[r²SCAN] Ga₂NP, (110)-cut slab, about 9 Å thick (on the ordered crystal's own axes), with As for the outermost P: calculated E_gap = 1.7 eV
[HSE] monoclinic FeCoPt₂ (010) surface in Cm, No. 8, 6.7 Å film: calculated E_gap = 0.0 eV
[HISS] MnSbO4 in P2/c (remark: doubtful): calculated E_gap = 3.2 eV
[HSE] rhombohedral Nb₆Cu₇ (101̄1) surface in R3̄m, No. 166, 4.2 Å film: calculated E_gap = 0.0 eV
[GGA-PBEsol] monoclinic Fe₂Ir (001) surface in C2/m, No. 12, 5.8 Å film: calculated E_gap = 0.0 eV
[r²SCAN] tetragonal NbVB (100) surface in I4/mmm, No. 139, 4.9 Å film: calculated E_gap = 0.0 eV
[HSE] tetragonal La₅Ga₄Al (110) surface in P4/mmm, No. 123, 10.5 Å film: calculated E_gap = 0.0 eV
[HISS] orthorhombic BaCuSnSb (100) surface in Cmcm, No. 63, 11.8 Å film: calculated E_gap = 0.0 eV
[HSE06@PBE] rhombohedral Ga₂SeS in R3m, No. 160, two-dimensional crystal, 1 layer: calculated E_gap = 3.1 eV
[LDA] Mn₂Zn₅, (001)-cut slab, about 10 Å thick ({11-23} on the underlying hexagonal axes), with Fe for the outermost Mn: calculated E_gap = 0.0 eV
[r²SCAN] zircon-type ScVO4 in I41/amd, (110) surface, 12.0 Å film: calculated E_gap = 2.9 eV; vs experiment: bulk ScVO4 (I41/amd): optical gap = 3.49 eV (77 K, lowest band of the luminescence excitation spectrum)
[evGW0@r2SCAN] trigonal SbSeCl in P3m1, No. 156, two-dimensional crystal, 2 layers: calculated E_gap = 1.7 eV
[SCAN+rVV10] cubic TaMo₃ (110) surface in Fm3̄m, No. 225, 13.4 Å film: calculated E_gap = 0.0 eV
[HSE] monoclinic KRb₂Tl₃I₆ in C2/m, No. 12: calculated E_gap = 3.9 eV
[r2SCAN+D3(BJ)] trigonal ZnIn₂Se₄ in P3m1, No. 156, two-dimensional crystal, 2 layers: calculated E_gap = 0.0 eV; vs experiment: bulk ZnIn2Se4 (thiogallate, I-4): band gap = 1.74 eV (300 K, indirect, optical)
[HSE] La2Cd3Ga2 in C2/m: calculated E_gap = 0.0 eV
[HSE] monoclinic BaFeN₃ (010) surface in C2/m, No. 12, 4.4 Å film (remark: doubtful): calculated E_gap = 0.4 eV
[rVV10] orthorhombic Hf₄Ni₄BiSb₃ in Fmm2, No. 42: calculated E_gap = 0.0 eV
[HSE] tetragonal CrCo₃ (100) surface in I4/mmm, No. 139, 3.5 Å film: calculated E_gap = 0.0 eV
[HSE] Ta₃Ag₂, (110)-cut slab, about 7 Å thick, with Au for the outermost Ag: calculated E_gap = 0.0 eV
[r²SCAN] monoclinic CuAlSeS in Cc, No. 9: calculated E_gap = 1.9 eV
[r²SCAN] orthorhombic Ag₂Cu₂Pd in Amm2, No. 38: calculated E_gap = 0.0 eV
[HSE] monoclinic Sr₃PdCu in P2₁/m, No. 11: calculated E_gap = 0.0 eV
[HISS] Sc4GeO8 in C2/m: calculated E_gap = 6.2 eV